First-principles data

compound, symmetry, case, theory, remark, highest-frequency Γ mode without LO–TO splitting [cm^-1], measured
t-hafnium oxide, -, uniaxial [001] strain of +1%, DFT (PBEsol), without LO-TO splitting, 676, unstrained HfO2 (P21/c): highest zone-centre phonon 773 cm⁻¹ (Raman scattering)
TaMoN2, "P4/mmm, tetragonal", -, DFT-LDA, without LO-TO splitting, 490, -